Calculated properties

Compound & Symmetry & Case & Method & Remark & Result & expt. \\
\hline
(112̄0) O3-type NaCrS₂ surface & - & 3.5 Å film & r2SCAN & - & net spin moment 0.8 μB/atom & - \\
Zr₂Sn₂SeS₇ & - & freestanding sheet & RPBE & doubtful & E_vac − E_CBM 6.1 eV & - \\
AlGaAs2 & Cm & (010) surface, 4.0 Å film & MACE-MPA-0 (machine-learned potential) & - & surface energy σ 0.6 J/m2 & - \\
ZnAl2Se4 & I-4 & neutral Al vacancy (site 1 of 2), 35-atom cell, from the pure elements & PBEsol & doubtful: it includes the strain energy of another functional's geometry & E_form 5.1 eV & - \\
rhombohedral NaYAsBr & R3m & - & LDA & - & E_form -1.4 eV/atom & - \\
Si3GeAs4O2 & P1 & - & MACE-MPA-0 (machine-learned potential) & - & E_form -0.7 eV/atom & - \\
(101̄0) rhombohedral CaMgS₂ surface & R3̄m & 6.7 Å film & LDA & - & E_vac − E_CBM 3.3 eV & - \\
(010) C54 TiGe₂ surface & - & 10.8 Å film & PBE & - & work function Φ 4.5 eV & - \\
(110) cubic Cs₂MoTlF₆ surface & Fm3̄m & 13.5 Å film & r2SCAN & - & valence band maximum below the vacuum level 3.5 eV & - \\
(112̄0) trigonal AlGaN₂ surface & P3m1 & 6.3 Å film & PBE & - & valence band maximum below the vacuum level 5.9 eV & - \\
(001) rutile-type SiO₂ surface & - & 4.0 Å film & non-SCC DFTB (tight binding) & - & surface energy σ 2.5 J/m2 & SiO2 (phase not stated): mean surface energy 0.287 J/m² \\
zinc-blende AlAs & F-43m & (110) surface, 18.1 Å film & PBE & - & theoretical minimum direct energy gap 1.527 eV & bulk AlAs (F-43m): smallest direct gap 3.01 eV (300 K) \\
cubic Cu₄ZrPd₃ & Im3̄m & - & PBEsol & - & average DOS within approximately ±0.4 eV of the Fermi level 0.439 states/eV per atom & - \\
trigonal Cd₃SeTe₂ & P3m1 & point defect As_Se (site 2 of 2), 1 in 6 & r2SCAN & - & lattice parameter a 4.516 Å; lattice parameter c 22.41 Å; average nearest-neighbor distance at the 4-coordinate dopant site 2.610 Å; relative change in mean atomic volume -0.318 % & - \\
rhombohedral MgZnSe₂ & R3̄m & neutral point defect Hᵢ, 28-atom cell, from the pure elements & PBEsol & doubtful: it includes the strain energy of another functional's geometry & E_form 1.0 eV & - \\
rock-salt PbSe & Fm-3m & - & PBE & doubtful: the gap is so narrow that the bands may be crossed or inverted & theoretical VBM–CBM gap 0.1 eV & band gap 0.26 eV (295 K, optical absorption edge) \\
orthorhombic Ti₂ZnSi & Pmmm & - & optB88-vdW & doubtful: it includes the strain energy of another functional's geometry & E_form -0.4 eV/atom & - \\
orthorhombic AuCu₂Sn & Cmcm & - & PET-OMAD-S (machine-learned potential) & - & minimum optical phonon frequency ω_min at the Γ point (imaginary modes negative) 55.79 cm^-1 & - \\
tetragonal ScTiN₂ & P4/mmm & - & vdW-DF-cx & doubtful: it includes the strain energy of another functional's geometry & enthalpy of mixing ΔH_mix from the Fm3̄m end members ScN and TiN 24.28 meV/atom & - \\
cubic Ca₃MgSi₂ & Pn3̄m & - & PBE & - & highest Γ-point phonon frequency of the simulation cell 255.9 cm^-1; enthalpy of mixing ΔH_mix from the Fm3̄m end members Mg₂Si and Ca₂Si 41.37 meV/atom & - \\
rhombohedral Mg₄CdO₅ & R3̄m & neutral point defect V_O (site 1 of 3), 40-atom cell & PBE & doubtful & net spin magnetic moment per cell 0.115 μ_B; largest on-site spin moment 0.005 μ_B & - \\
Pt2SSe2Te & P3m1 & sheet, 3 layers & vdW-DF-cx & - & average DOS within approximately ±0.2 eV of the Fermi level 0.253 states/eV per atom & - \\
(100) monoclinic Zr₅C₂N₃ surface & C2/m & 10.9 Å film & r2SCAN & doubtful: it includes the strain energy of another functional's geometry & surface energy σ 2.0 J/m2 & - \\
(110) GaSb surface & - & 10.8 Å film & PBE & doubtful: it includes the strain energy of another functional's geometry & surface energy σ 0.5 J/m2 & - \\
(010) orthorhombic CsI₃ surface & Pnma & 10.2 Å film & LDA & - & theoretical VBM–CBM gap 1.7 eV & bulk CsI3 (Pnma): band gap 1.79 eV (single crystal) \\
CdCaAsCl & P-6m2 & (11-20) surface, 9.3 Å film & PBE & - & surface energy σ 0.2 J/m2 & - \\
tetragonal CsKH₂F₄ & I422 & neutral point defect Cs_K, under -1.5% of biaxial strain in the (001) plane, 32-atom cell, from the pure elements & PBE+D3 & doubtful: it includes the strain energy of another functional's geometry & E_form -0.1 eV & - \\
monoclinic Ga₄AsPSb₂ & Pm & - & r2SCAN & - & theoretical largest spacing between adjacent energy levels near the Fermi level 0.391 eV; theoretical E_LUMO − E_HOMO 0.391 eV & - \\
triclinic Nb₂AsP & P1 & point defect Hf_Nb (site 2 of 4), 1 in 12 & PET-OMAD-S (machine-learned potential) & - & substitutional energy -0.5 eV & - \\
(010) orthorhombic AgAu₂ surface & Immm & 8.2 Å film & WC & doubtful: it includes the strain energy of another functional's geometry & surface energy σ 1.3 J/m2 & - \\
HfPtS2Se2 & Imm2 & (110) surface, 5.3 Å film & PBE & - & surface energy σ 0.5 J/m2 & - \\
HfPtSe4 & - & sheet & PBE & - & theoretical VBM–CBM gap 0.9 eV & - \\